DFT results

Q: What does GGA-PBEsol give for tetragonal TiWCu [P4/nmm, tetragonal]?
A: The formation energy is -0.14 eV per atom.

Task: estimate the r2SCAN meta-GGA result for a neutral Mo vacancy (VMo) in tetragonal Mo2RhPt [P4/mmm, tetragonal] (simulation box of 32 atoms).
Answer: density of states within about 0.4 eV of the Fermi level 0.707 states/eV per atom

Q: What does HSE06 hybrid DFT give for a Ru-on-Ti substitution (RuTi) in β-Al2TiO5 (with 16.7% ruthenium) (remark: doubtful: two programs disagree under PBEsol)?
A: The largest spin moment on one atom is 1.287 μB.

Q: What does r²SCAN+D3(BJ) give for the (11-20) surface of rhombohedral SrPtO3 [R-3, rhombohedral] (5.5 Å thick layer)?
A: The work function is 4.55 eV.

Q: What does PET-OMat-S (machine-learned potential) give for Co3PdPtNi3 [Fmmm]?
A: The transverse speed of sound in a polycrystal is 2.862 km/s and the elastic Debye temperature is 413.4 K.

Task: estimate the GAM result for orthorhombic Ni2AgCu5 [Pmm2, orthorhombic] (remark: doubtful: it includes the strain energy of another functional's geometry).
Answer: formation energy 0.13 eV per atom

Q: What does MVS give for orthorhombic Ga3PAs2 [C222, orthorhombic]?
A: The calculated widest gap near the Fermi level is 1.982 eV and the calculated gap between filled and empty levels is 1.982 eV.

Q: What does HSE12 give for a neutral Pt vacancy (VPt) (5-fold site) in tetragonal Sr2RuPt3Ge4 [P-4m2, tetragonal] (simulation box of 30 atoms)?
A: The density of states within about 0.4 eV of the Fermi level is 0.285 states/eV per atom.

Q: What does HSE06 hybrid DFT give for the (1 0 0) surface of monoclinic Ba2Mg6In [C2/m, monoclinic] (15.9 Å thick layer) (remark: doubtful)?
A: The density of states within about 0.2 eV of the Fermi level is 0.479 states/eV per atom.

Q: What does HSE06 hybrid DFT give for an In-on-Ga substitution (InGa) in hexagonal SrGaSi [P-6m2, hexagonal] (1 in every 8 substituted)?
A: The density of states within about 0.4 eV of the Fermi level is 0.306 states/eV per atom.

Task: estimate the GGA-PBEsol result for the (10-10) surface of hexagonal Y6FeSn2 [P-62m, hexagonal] (20.9 Å thick layer).
Answer: surface energy 1.16 J/m²

Q: What does r²SCAN+D3(BJ) give for neutral Te on the In site (TeIn) in rhombohedral InBi2Te4 [R-3m, rhombohedral] (28 atoms per supercell, pure elements as reference)?
A: The formation energy is 1.57 eV.

Task: estimate the HSEsol result for the (1 0 0) surface of orthorhombic In3Se2 [Fdd2, orthorhombic] (9.1 Å thick layer).
Answer: calculated band gap 0.00 eV

Task: estimate the r2SCAN meta-GGA result for Se substituting for Te (8-fold site) in Y7Co2Te2 [Imm2] (1 in 6).
Answer: lattice constant a 3.858 Å, lattice constant b 15.59 Å, lattice constant c 9.514 Å, mean distance from the doped site to its 8 nearest neighbours 3.118 Å and change in volume per atom -1.173 %

Q: What does DFT-LDA give for the (11-20) surface of trigonal MgAs2O6 [P-31m, trigonal] (9.6 Å thick layer) (remark: doubtful: it includes the strain energy of another functional's geometry)?
A: The surface energy is 1.71 J/m².

Q: What does GGA-PBEsol give for a Co-on-Fe substitution (CoFe) in orthorhombic MnFe2Ga3 [Cmmm, orthorhombic] (1 in every 12 substituted)?
A: The density of states within about 0.4 eV of the Fermi level is 0.707 states/eV per atom, the spin polarisation near the Fermi level is 2.61 %, the net spin moment of the cell is 1.398 μB and the largest spin moment on one atom is 2.603 μB.

Task: estimate the GW (G₀W₀@r²SCAN) result for neutral Hg on the Cd site (HgCd) in monoclinic ordered Cd0.5Hg0.5Te [P2_1/c, monoclinic] (simulation box of 32 atoms).
Answer: calculated widest gap near the Fermi level 1.281 eV and calculated gap between filled and empty levels 1.281 eV

Q: What does r²SCAN+D3(BJ) give for a S-on-Ge substitution (SGe) in cubic Mg2Ge (1 in every 16 substituted)?
A: The calculated widest gap near the Fermi level is 0.308 eV and the calculated gap between filled and empty levels is 0.000 eV.
Experiment gives undoped Mg2Ge (Fm-3m) a band gap of 0.54 eV (polycrystal).

Task: estimate the r2SCAN meta-GGA result for neutral interstitial Sc (Sc_i) in trigonal Sc3RuGa3Ge2 [P31m, trigonal] (simulation box of 54 atoms).
Answer: largest shift of a host atom 2.691 Å

Task: estimate the PBEsol+SOC result for tetragonal Sc4CoAl3 [P4/mmm, tetragonal].
Answer: density of states within about 0.4 eV of the Fermi level 0.525 states/eV per atom, largest spin moment on one atom 0.915 μB and largest orbital moment on one atom, in size 0.047 μB

Q: What does BLYP give for tetragonal Ag2ZnBr4 [P-42m, tetragonal]?
A: The volume is 32.3 Å³ per atom.

Q: What does HSE06 hybrid DFT give for the (10-11) surface of rhombohedral Y2Se3 [R-3c, rhombohedral] (11.7 Å thick layer)?
A: The calculated band gap is 2.73 eV.

Task: estimate the HSEsol result for a neutral O vacancy (VO) (4-fold site) in monoclinic Cu2MoO5 [C2/m, monoclinic] (simulation box of 32 atoms).
Answer: calculated gap between filled and empty levels 0.732 eV, net spin moment of the cell 6 μB and largest spin moment on one atom 0.745 μB

Q: What does r2SCAN meta-GGA give for a Bi-on-Sn substitution (BiSn) (site 1 of 2) in tetragonal CaRu4Sn6 [I-42m, tetragonal] (1 in every 18 substituted)?
A: The lattice constant a is 6.905 Å, the lattice constant c is 9.840 Å, the mean distance from the doped site to its 4 nearest neighbours is 2.709 Å and the change in volume per atom is 0.510 %.

Task: estimate the HSE06 hybrid DFT result for the (001) surface of CaV2O6 [C2/c] (8.3 Å film).
Answer: calculated band gap 4.28 eV

Q: What does DFT-LDA give for tetragonal Ca5Zn4Ga [P4/mmm, tetragonal] (remark: doubtful: it includes the strain energy of another functional's geometry)?
A: The formation energy is -0.26 eV per atom.

Task: estimate the PET-OMAD-S (machine-learned potential) result for a neutral Ir vacancy (VIr) (site 1 of 2) in tetragonal Ir3CuAl4 [P4/mmm, tetragonal] (32 atoms per supercell, pure elements as reference).
Answer: formation energy 1.65 eV

Task: estimate the r2SCAN meta-GGA result for a (100)-cut slab of NbRh5 (thickness of about 8 Å, with substitution of the outermost Nb by Hf).
Answer: density of states within about 0.2 eV of the Fermi level 1.262 states/eV per atom

Task: estimate the HSE06 hybrid DFT result for Mo substituting for Ti in Ti6Co7Al16 [Fm-3m] (1 in 6).
Answer: substitution energy 0.00 eV

Task: estimate the LAK result for ZnSc2SnN4 [Pm].
Answer: volume 14.5 Å³ per atom

Q: What does r²SCAN+D3(BJ) give for a 2D form of BeSe?
A: The electron affinity is 2.43 eV.

Task: estimate the GGA-PBEsol result for a Ni-on-Ta substitution (NiTa) in wolframite-type GaTaO4 [P2/c, monoclinic] (1 in every 4 substituted).
Answer: substitution energy 10.01 eV